tetragonal V-Ta compound V<sub>8</sub>Ta (I4/mmm) was studied in DFT (PBEsol), where its density of states within about 0.2 eV of the Fermi level equals 1.598 states/eV per atom.
As measured, unstrained Pt2Si (I4/mmm) has a volume of 15.49 Å³/atom (diffraction). tetragonal Pt<sub>2</sub>Si (uniaxial strain ε = +1% along [110]) was studied in PET-OMat-S (machine-learned potential), where its volume equals 15.8 Å³/atom.
La2Cu2O5 (Pbam) (+2.4% biaxial strain in the (001) plane, other dimensions held) was studied in DFT (r2SCAN), where its theoretical band gap equals 0.00 eV.
Within r2SCAN+rVV10, rhombohedral TiSe<sub>2</sub> (titanium selenide) (R-3m) (under an applied pressure of 4 GPa) is found to have a density of states within about 0.2 eV of the Fermi level of 0.269 states/eV per atom and a mean Fermi velocity of 4.063 10⁵ m/s.
Ta5Mn4Ir (P4/mmm) (-1.2% uniaxial strain along [110]) was studied in DFT (PBEsol), where its density of states within about 0.2 eV of the Fermi level equals 0.633 states/eV per atom, its energy relative to the unstrained cell equals 1.414 meV/atom and its uniaxial stress, positive in tension equals -2.820 GPa.
Within DFT (r2SCAN), tetragonal Cu<sub>4</sub>TeSe<sub>5</sub> (I4/m) is found to have a formation energy of -0.03 eV/atom.
orthorhombic Ti<sub>4</sub>Pd<sub>2</sub>Si<sub>3</sub>Ge (Amm2) was studied in hybrid DFT (HSE06), where its volume equals 14.8 Å³/atom.
tetragonal Mg<sub>2</sub>GeTe<sub>4</sub> (I-42m) (same cell size and shape as Mg<sub>2</sub>SiTe<sub>4</sub>) was studied in hybrid DFT (HSE06), where its bulk modulus equals 24 GPa.
Within hybrid DFT (HSE06), monoclinic Cs<sub>2</sub>Cu<sub>2</sub>Cd<sub>2</sub>Se<sub>3</sub>S (Cm) (uniaxial strain ε = +2.25% along [100]) is found to have a lattice constant a of 14.99 Å, a lattice constant b of 6.766 Å, a lattice constant c of 6.026 Å, a density of 4.819 g/cm³, a mean distance to the nearest neighbour of 2.589 Å and a shortest distance from Cd to its first shell of neighbours of 2.592 Å.
triclinic PdS<sub>2</sub>Br<sub>6</sub> (P-1) was studied in DFT-LDA (remark: doubtful), where its mean electron effective mass equals 1.27 m_e.
Within WC, Cr4InTe8 (F-43m) (spins parallel) is found to have a density of states within about 0.4 eV of the Fermi level of 0.328 states/eV per atom, a spin polarisation near the Fermi level of 60.15 % and a largest spin moment on one atom of 2.858 μB.
Experimentally, C8H6BrN3O2 (P-1) at ambient pressure has a volume of 11.27 Å³/atom (298 K, diffraction). Within r2SCAN+D3(BJ), triclinic C<sub>8</sub>H<sub>6</sub>BrN<sub>3</sub>O<sub>2</sub> (P-1) (under an applied pressure of 2 GPa) is found to have a volume of 9.6 Å³/atom.
Within rev-vdW-DF2, MgSn3O4 (I4mm) is found to have a hole mass (harmonic mean over directions) of 0.920 m_e.
Experiment gives USb2 (P4/nmm) an ordered moment of 1.9 μB (single crystal, for U, elastic neutron scattering). orthorhombic USb<sub>2</sub> (uranium antimonide) (Pnma) was studied in PBEsol+SOC, where its density of states within about 0.4 eV of the Fermi level equals 1.877 states/eV per atom, its largest spin moment on one atom equals 1.648 μB and its largest orbital moment on one atom, in size equals 2.397 μB.
monoclinic CsInAs (cesium indium arsenide) (C2/m) was studied in DFT (PBEsol), where its density equals 5.152 g/cm³, its mean distance to the nearest neighbour equals 2.977 Å, its lattice constant a equals 11.51 Å, its lattice constant b equals 4.422 Å, its lattice constant c equals 8.291 Å and its β of the conventional cell equals 99.66 °.
rhombohedral MgHf<sub>2</sub>N (magnesium hafnium nitride) (R3m) was studied in MACE-MPA-0 (machine-learned potential), where its elastic Debye temperature equals 292.6 K.
Within PBEsol+DMFT, orthorhombic TaMoSi (tantalum molybdenum silicide) (Pnma) is found to have a theoretical band gap of 0.00 eV.
Within PET-OMat-S (machine-learned potential), La2Cu3Al4Ge (P-4m2) is found to have a formation energy of -0.46 eV/atom.
rhombohedral CoPd<sub>2</sub>PtTe<sub>6</sub> (cobalt palladium platinum telluride) (R-3) (under an applied pressure of 0.5 GPa) was studied in hybrid DFT (HSE06), where its volume equals 22.7 Å³/atom.
As measured, unstrained KTaO3 (Pm-3m) has a smallest direct gap of 4.35 eV (single crystal, spectroscopic ellipsometry). cubic KTaO<sub>3</sub> (biaxially strained by +2% in the (110) plane, cell otherwise fixed) was studied in GLLB-SC, where its theoretical smallest direct gap equals 4.785 eV.
Within PET-MAD-S 1.6 (machine-learned potential), Y3AsS (P21/m) (remark: without LO-TO splitting) is found to have a highest zone-center phonon frequency of 312 cm-1.
Within DFT (PBEsol), tetragonal ZrCo<sub>2</sub>Si<sub>2</sub> (zirconium cobalt silicide) (I4/mmm) is found to have a density of 6.702 g/cm³, a mean distance to the nearest neighbour of 2.350 Å, a lattice constant a of 3.703 Å, a lattice constant c of 9.584 Å and a mean distance from the Zr site to its 16 nearest neighbours of 2.949 Å.
NbW5Mo2 (I4/mmm) was studied in DFT (r2SCAN), where its density of states within about 0.4 eV of the Fermi level equals 0.418 states/eV per atom.
tetragonal MgZnSiAl<sub>2</sub> (I4mm) was studied in DFT (r2SCAN), where its density of states within about 0.2 eV of the Fermi level equals 0.292 states/eV per atom.